DFT results

Formula	Symmetry	Case	Method	Remark	Result	expt.
tetragonal Ba3Ti2O6	I4/mmm, tetragonal	-	PBEsol+SOC	-	theoretical bandgap 0.00 eV	-
monoclinic HgPbZn3S3Te2	Cm, monoclinic	in the CdHgZn3S3Te2 lattice	r2SCANh	-	theoretical bandgap 1.73 eV	-
HfSeH2	R3m	-	PBEsol	doubtful	hole effective mass mh* harmonically averaged over directions 0.599 m_0	-
tetragonal MgHf2Au3	P4/mmm, tetragonal	pressure: 10 GPa	r²SCAN	-	volume per atom 17.4 Å^3/atom	-
tetragonal BaPb3O4	I4mm, tetragonal	[100] axis strained uniaxially by +0.75%	r²SCAN	-	volume per atom 21.3 Å^3/atom	-
LaYO3	P-3m1	+1% uniaxial strain along [0001]	PET-MAD-S 1.6 (machine-learned potential)	-	volume per atom 15.0 Å^3/atom	-
NbNi	P4/mmm	on the lattice of VNi	PBEsol	-	magnetic moment per atom 0.00 Bohr magnetons per atom	-
Sn2Pb2S2TeSe	Pm	+1.2% uniaxial strain along [100]	r2SCAN+rVV10	without LO-TO splitting	highest phonon wavenumber at q = 0 (without LO–TO splitting) 267 1/cm	-
NBrCl	P-1	+2.4% biaxial strain in the (100) plane	ωB97X	-	theoretical lowest direct band-gap energy E_dir 8.197 eV	-
cubic TaPtCuAl	F-43m, cubic	-	MS2	-	theoretical bandgap 0.00 eV	-
cinnabar HgTe	-	-	r²SCAN	without LO-TO splitting	highest phonon wavenumber at q = 0 (without LO–TO splitting) 176 1/cm	HgTe (zinc blende, F-43m): highest zone-centre phonon = 116 cm⁻¹ (film, 1.5 K, resonant Raman scattering)
trigonal SrPbS2O8	P-3m1, trigonal	in the SrCaS2O8 lattice	RS-DDH	-	theoretical bandgap 7.27 eV	-
orthorhombic AgHS	Aem2, orthorhombic	+0.75% (100) biaxial strain	PET-OMat-S+D3(BJ) (machine-learned potential)	-	volume per atom 17.9 Å^3/atom	-
rhombohedral Cd2ScBiO6	R3, rhombohedral	-	PBEsol	-	volume per atom 12.9 Å^3/atom	-
monoclinic MgCu2SiSeTe3	Cm, monoclinic	-	r²SCAN	-	frequency of the lowest Γ-point optical mode (negative values denote imaginary frequencies) 52.82 1/cm	-
tetragonal Ca2AgY	P4mm, tetragonal	-	r²SCAN	-	average DOS within approximately ±0.2 eV of the Fermi level 1.010 states/eV per atom; average vF 2.918 10⁵ m/s; directionally averaged bare plasma frequency 3.252 eV; basal-plane Drude plasma energy ħω_p 2.894 eV; ħω_p,c 3.868 eV; directionally averaged resistivity–mean free path product 17.72 10⁻¹⁶ Ω m²	-
cubic Er3InN	Pm-3m, cubic	-	r²SCAN	-	magnetic moment per atom 1.67 Bohr magnetons per atom	-
cubic VNb	Fd-3m, cubic	in the TaNb lattice	PBEsol	without LO-TO splitting	highest phonon wavenumber at q = 0 (without LO–TO splitting) 179 1/cm	-
orthorhombic LaAuSe2	Pnnm, orthorhombic	-4.5% (010) biaxial strain	HSE06	-	volume per atom 27.9 Å^3/atom	-
tetragonal LuInOSe2	P4/nmm, tetragonal	in the LaInOSe2 lattice	MACE-MPA-0 (machine-learned potential)	without LO-TO splitting	highest phonon wavenumber at q = 0 (without LO–TO splitting) 396 1/cm	-
tetragonal BaO2	-	[001], [110] shear strain component = +3.6%	PET-OMat-S+D3(BJ) (machine-learned potential)	-	E(ε) − E(0) 1.830 meV/atom; shearing stress (τ) 0.954 GPa	-
monoclinic KLi2PO3S	Cm, monoclinic	-	PBEsol	-	theoretical bandgap 4.65 eV	-
trigonal Sn2PbSi	P3m1, trigonal	pressure: 4.5 GPa	r2SCAN+SOC	-	volume per atom 29.8 Å^3/atom	-
orthorhombic ScPtNiZn	F222, orthorhombic	-	r²SCAN	-	volume per atom 14.6 Å^3/atom	-
orthorhombic W4MoC5	Amm2, orthorhombic	-	r²SCAN	-	electrical resistivity at 300 K 12.1 μΩ·cm	-
tetragonal Bi2O2Te	I4/mmm, tetragonal	-	HSE06	-	theoretical bandgap 0.28 eV	-
rutile GeO2	P42/mnm	+0.8% uniaxial strain along [001]	HSE06	-	theoretical lowest direct band-gap energy E_dir 3.598 eV	unstrained GeO2 (rutile, P42/mnm): optical gap = 5.35 eV (direct-allowed transition)
orthorhombic NiAl	Pmmn, orthorhombic	-	PBEsol	-	volume per atom 12.2 Å^3/atom	NiAl (Pm-3m): volume = 11.96 Å³/atom (diffraction)
A15 V3Ge	Pm-3n, cubic	-	GAM	-	volume per atom 13.3 Å^3/atom	volume = 13.69 Å³/atom (diffraction)
monoclinic ZrTiTe4	P2/m, monoclinic	-1.2% (100) biaxial strain	rVV10	-	volume per atom 29.2 Å^3/atom	-
Mg4CuGa	I422	-	HSE06	without LO-TO splitting	highest phonon wavenumber at q = 0 (without LO–TO splitting) 266 1/cm	-
orthorhombic InGa2AlAs4	Pmm2, orthorhombic	-1.6% (001) biaxial strain	PET-OMAD-S (machine-learned potential)	-	frequency of the lowest Γ-point optical mode (negative values denote imaginary frequencies) 48.69 1/cm	-